First-principles data

Crystal & Symmetry & System & Functional & Remark & Result & experimental value \\
\hline
(1 0 0) half-Heusler ScPdBi surface & - & - & r²SCAN & on (100), next to Pd and Sc & E$_{FS}$(H$_2$S dissociation, adjacent fragments, r²SCAN) -1.45 eV & - \\
(1 0 0) cubic BaTiO$_3$ surface & - & - & band alignment in G0W0 (on r²SCAN's bands) & from the mean of two faces 4.0 eV apart; the crystal distorts in a learned potential & quasiparticle ionisation energy (IE) from G_0W_0 5.73 eV; depth of the G0W0 quasiparticle conduction band edge below the vacuum level 2.40 eV & BaTiO3 (phase not stated): electron affinity 3.82 eV (conduction band minimum relative to vacuum) \\
URb2S4 & I4/mmm & - & r²SCAN+rVV10 & - & ΔE$_f$ -1.5 eV atom⁻¹ & - \\
LiCaAs & Pnma & - & r²SCAN & - & ΔE$_f$ -1.2 eV atom⁻¹ & - \\
Ba$_3$InN & Pm-3m & - & r²SCAN & - & rigidity modulus 13 GPa; elastic modulus 34 GPa & - \\
(1 1 2) ordered InAs$_{0.5}$P$_{0.5}$ surface & P-4m2 & - & r²SCAN & - & E$_{ad}$ (intact H$_2$, r2SCAN) -0.05 eV & - \\
SrMgIn$_3$ & I-4m2 & - & r²SCAN+rVV10 & - & incompressibility 44 GPa & - \\
(1 1 0) Ta$_3$As surface & P4$_2$/nbc & - & r²SCAN & - & E$_{surf}$ 1.8 J m-2 & - \\
(1 0 -3) La$_6$Au$_2$N surface & P2$_1$/c & - & r²SCAN & - & E$_{vac}$ − E$_F$ 2.8 eV & - \\
MnO2 & I4/m & - & r²SCAN+U & - & elongation of the Wulff shape 1.635; ECS flatness 1; proportion of the equilibrium particle surface occupied by the dominant facet type 38 %; area-averaged γ of the equilibrium crystal shape (ECS) 1.16 J m-2; formation energy E$_f$ of 5 nm NPs -1.720 eV atom⁻¹; sphericity of the Wulff shape 0.90 & - \\
Li9SrPd3 & C2/m & - & r²SCAN+rVV10 & - & incompressibility 33 GPa & - \\
Tc$_5$Si$_3$ & I4/mcm & - & r²SCAN & - & volumetric mass density 8.97 g/cm^3; energy above the lowest-energy combination of other phases 24 meV atom⁻¹; cohesive energy E$_c$ 6.09 eV atom⁻¹; DOS(E$_F$) 0.82 per eV per atom & Tc5Si3 (phase not stated): density 8.968 g/cm³ (X-ray) \\
CaSn$_2$O$_3$ & Pnma & - & r²SCAN+rVV10 & - & volume 18 Å³/atom & - \\
Y2Zn16In & R3m & - & r²SCAN & - & incompressibility 93 GPa & - \\
InRh2S4 & Fd-3m & (100) surface & r²SCAN & - & E$_{surf}$ 0.6 J m-2 & - \\
Nb$_3$GaC$_2$ & P6$_3$/mmc & - & r²SCAN & - & rigidity modulus 140 GPa; elastic modulus 346 GPa & - \\
(0001) InHf$_3$N$_2$ surface & P6$_3$/mmc & - & the study of adsorption in HSE06+D4 (starting from r²SCAN's structures) & - & N adsorption energy (HSE06+D4) -3.60 eV & - \\
As$_2$O$_3$ & P2$_1$ & - & DD-r²SCANH with spin-orbit coupling & - & calculated band gap 5.7 eV & As2O3 (phase not stated): band gap 4.0 eV \\
(2 1 1) Zr$_2$Ge surface & I4/mcm & - & DFT-LDA & - & E$_{vac}$ − E$_F$ 4.3 eV & - \\
BaCa$_6$O(PO$_4$)$_4$ & R-3m & - & r²SCAN & - & volume 13 Å³/atom & BaCa6O(PO4)4 (C2/m): volume 13.06 Å³/atom (294 K, diffraction) \\
Ba$_7$Ru$_4$O$_{15}$Br$_2$ & R-3m & - & r²SCAN & - & rigidity modulus 28 GPa; elastic modulus 74 GPa & - \\
Cs3(SeH)Se & P21/c & - & r²SCAN+rVV10 & - & total magnetic moment per atom 0.0 μ_B/atom & - \\
Sr$_7$CuZr$_8$(BO$_3$)$_{16}$ & P1 & - & GGA-PBEsol & - & incompressibility 97 GPa & - \\
NiGa$_2$Se$_4$ & P-3m1 & - & r²SCAN+rVV10 & - & ΔE$_f$ -0.6 eV atom⁻¹ & - \\
Ni$_8$Ga & I4/mmm & - & r²SCAN & - & total magnetic moment per atom 0.5 μ_B/atom & - \\
MgBeSn2P4 & I-4 & - & r²SCAN & with spin-orbit coupling & energy above the lowest-energy combination of other phases 31 meV atom⁻¹ & - \\
AgGaTe$_2$ & I-42d & - & r²SCAN+rVV10 & - & m*$_{DOS}$,e 0.09 mₑ; hole density-of-states effective mass 0.43 mₑ; smallest splitting between the lowest and next conduction bands near the conduction band minimum 1.27 eV; minimum directional electron effective mass 0.09 mₑ; m*$_e$ along the heaviest axis 0.10 mₑ; energy separation between the CBM and the opposite-spin conduction band edge 0.00 eV & - \\
(1 0 1) BaPr$_2$PdO$_5$ surface & P4/mbm & - & the study of adsorption in HSE06 (starting from r²SCAN's structures) & - & E$_{ad}$ of H using HSE06 -1.19 eV & - \\
monoclinic LaTaO$_4$ & P2$_1$/c & $\mathrm{F_{i}}$ & r²SCAN, against HSE06's band edges & - & E$_C$ − E$_D$ 3.18 eV; acceptor ionization energy ΔE$_A$ from the valence band edge 1.84 eV; ionization energy of the deepest defect level, measured from the nearer band edge 1.84 eV & - \\
BaAgBi & P6$_3$/mmc & - & RPBE & - & RPBE adsorption energy of N 1.87 eV & - \\
Ta$_3$GaSi & Cmmm & - & r²SCAN & 50% if the elements aren't told apart & proportion of the equilibrium particle surface occupied by the dominant facet type 28.5 % & - \\
CsAlO$_2$ & Fd-3m & - & r²SCAN & - & electronic dielectric permittivity ε$_{el}$ (r2SCAN meta-GGA) 3.09 & - \\